First-principles data

C₂N₄Ta₃Ti₃ (P3m1) by DFT-HSE06 => D(E) averaged from about 0.4 eV below to about 0.4 eV above EF 0.268 states/eV per atom
O₄P₄Se₃ (Amm2) by DFT-r2SCAN => D(E) averaged from about 0.4 eV below to about 0.4 eV above EF 0.318 states/eV per atom
Ag₂CuHf₈Ni (I4/mmm) by DFT-PBEsol => D(E) averaged from about 0.4 eV below to about 0.4 eV above EF 0.596 states/eV per atom, polycrystalline shear modulus in the Voigt-Reuss-Hill approximation 60.24 GPa, polycrystalline Young's modulus (Hill) 156.7 GPa, Γ-point frequency of the computational cell's topmost phonon branch 167.0 cm-1, VRH Poisson's ratio 0.301, longitudinal wave speed cL in a polycrystal 4.034 km/s
CrCu₂NSc (P4/mmm) by DFT-HSE06 => D(E) averaged from about 0.4 eV below to about 0.4 eV above EF 0.362 states/eV per atom, DOS spin polarization near EF -10.18 %
NiTa2S6 (P42/mnm) by MGGAC => D(E) averaged from about 0.4 eV below to about 0.4 eV above EF 0.380 states/eV per atom
Ir₃PbSn₂ (R32) by r2SCAN+SOC => D(E) averaged from about 0.4 eV below to about 0.4 eV above EF 0.515 states/eV per atom, ΔH_mix relative to IrSn (P63/mmc) and IrPb (P63/mmc) 2.790 meV per atom
AlC₂Ti₂V (P3m1), in the Ti₂NbAlC₂ lattice by DFT-PBEsol => D(E) averaged from about 0.4 eV below to about 0.4 eV above EF 0.388 states/eV per atom
L12 AlCo₃ by DFT (LDA) => D(E) averaged from about 0.4 eV below to about 0.4 eV above EF 1.435 states/eV per atom, DOS spin polarization near EF -79.32 %, maximum local spin moment 1.346 Bohr magnetons
Al₅BN₄P₂ (P3m1) by MS1 => D(E) averaged from about 0.4 eV below to about 0.4 eV above EF 0.050 states/eV per atom
AlB₂ (P6/mmm) by r2SCAN+D3(BJ) => D(E) averaged from about 0.4 eV below to about 0.4 eV above EF 0.114 states/eV per atom, intraband plasma frequency ωp (isotropic average) 9.211 eV, ħω_p,ab 8.482 eV, intraband plasma frequency ωp (E ∥ c) 10.52 eV, directionally averaged resistivity–mean free path product 9.142 10⁻¹⁶ Ω m², ρλ perpendicular to the c-axis 11.07 10⁻¹⁶ Ω m²
CoPt₃ (Pm3̄m) by DFT-PBEsol => D(E) averaged from about 0.4 eV below to about 0.4 eV above EF 1.329 states/eV per atom, DOS spin polarization near EF -42.95 %, Γ-point frequency of the computational cell's topmost phonon branch 229.2 cm-1, maximum local spin moment 1.936 Bohr magnetons; vs measured: ordered moment 1.64 μB (for Co, polarized neutron diffraction)
PtAg5 (P2/m) by rVV10 => D(E) averaged from about 0.4 eV below to about 0.4 eV above EF 0.280 states/eV per atom
BaSrCd4Ag2Zn2 (Amm2) by HISS => D(E) averaged from about 0.4 eV below to about 0.4 eV above EF 0.490 states/eV per atom, Γ-point frequency of the computational cell's topmost phonon branch 164.1 cm-1
V2MoCr (Immm) by DFT (LDA) => D(E) averaged from about 0.4 eV below to about 0.4 eV above EF 0.953 states/eV per atom
AlGa₃NSb₃ (Pm) by optB88-vdW => D(E) averaged from about 0.4 eV below to about 0.4 eV above EF 0.165 states/eV per atom
Au₃Ni₃Pd₂ (C222) by WC => D(E) averaged from about 0.4 eV below to about 0.4 eV above EF 1.342 states/eV per atom, DOS spin polarization near EF -51.01 %, maximum local spin moment 0.694 Bohr magnetons
CuNi₂Ta₄ (Cmmm) by DFT-r2SCAN => D(E) averaged from about 0.4 eV below to about 0.4 eV above EF 0.881 states/eV per atom, Γ-point frequency of the computational cell's topmost phonon branch 319.9 cm-1, ΔH_mix relative to Ta₄Cu₃ (P6/mmm) and Ta₄Ni₃ (P6/mmm) 16.32 meV per atom
AgBiIn₂NiSb (C2) by DFT-HSE06 => D(E) averaged from about 0.4 eV below to about 0.4 eV above EF 0.376 states/eV per atom, ΔH_mix relative to AgIn₂NiBi₂ (F222) and AgIn₂NiSb₂ (F222) -2.371 meV per atom
PbPtSeTe (Amm2) by optB88-vdW => D(E) averaged from about 0.4 eV below to about 0.4 eV above EF 0.557 states/eV per atom
Sc3CuIn2 (P4/mmm) by HSE12 => D(E) averaged from about 0.4 eV below to about 0.4 eV above EF 0.403 states/eV per atom, DOS spin polarization near EF 11.99 %, maximum local spin moment 0.327 Bohr magnetons
Pt₃Se₂Te₆V (P3m1) by r2SCAN+SOC => D(E) averaged from about 0.4 eV below to about 0.4 eV above EF 0.495 states/eV per atom, maximum local spin moment 1.701 Bohr magnetons, largest magnitude of the atomic orbital moment μL 0.009 Bohr magnetons
NiPtZnZr (Imm2) by SG4 => D(E) averaged from about 0.4 eV below to about 0.4 eV above EF 0.654 states/eV per atom
AuBr₃ClKRb (Pm) by DFT-HSE06 => D(E) averaged from about 0.4 eV below to about 0.4 eV above EF 0.308 states/eV per atom, polycrystalline shear modulus in the Voigt-Reuss-Hill approximation 5.75 GPa, polycrystalline Young's modulus (Hill) 14.60 GPa, Γ-point frequency of the computational cell's topmost phonon branch 235.6 cm-1, ΔH_mix relative to Rb₂AuBr₃Cl (Amm2) and K₂AuBr₃Cl (Amm2) 0.349 meV per atom, VRH Poisson's ratio 0.270
NaSe (P6̄2m) by DFT-HSE06 => D(E) averaged from about 0.4 eV below to about 0.4 eV above EF 0.267 states/eV per atom
V2NbRu (P4/mmm) by AM05 => D(E) averaged from about 0.4 eV below to about 0.4 eV above EF 0.696 states/eV per atom
LaIrGa3 (Fmm2) by LAK => D(E) averaged from about 0.4 eV below to about 0.4 eV above EF 0.515 states/eV per atom
AgAu₂Zn (P4/mmm) by DFT-PBEsol => D(E) averaged from about 0.4 eV below to about 0.4 eV above EF 0.279 states/eV per atom
InNSc₂Zr (P4/mmm) by r2SCAN+rVV10 => D(E) averaged from about 0.4 eV below to about 0.4 eV above EF 0.517 states/eV per atom
ordered HfSi₀.₂₅Ge₀.₇₅ (Pm) by DFT-r2SCAN => D(E) averaged from about 0.4 eV below to about 0.4 eV above EF 0.253 states/eV per atom, Γ-point frequency of the computational cell's topmost phonon branch 349.6 cm-1, ΔH_mix relative to HfSi (Pnma) and HfGe (Pnma) 5.245 meV per atom
RuCoNi2Si8 (P4/mmm) by DFT-HSE06 => D(E) averaged from about 0.4 eV below to about 0.4 eV above EF 0.238 states/eV per atom, polycrystalline shear modulus in the Voigt-Reuss-Hill approximation 59.00 GPa, polycrystalline Young's modulus (Hill) 160.3 GPa, elastic stiffness coefficient c11 219.8 GPa, elastic stiffness coefficient c12 177.7 GPa, elastic stiffness coefficient c13 165.3 GPa
NbPdTi₂ (Cmmm) by OFR2 => D(E) averaged from about 0.4 eV below to about 0.4 eV above EF 0.980 states/eV per atom
Sc4Mn5RuSn2 (C2/m) by HISS => D(E) averaged from about 0.4 eV below to about 0.4 eV above EF 0.422 states/eV per atom, DOS spin polarization near EF -29.31 %, maximum local spin moment 4.225 Bohr magnetons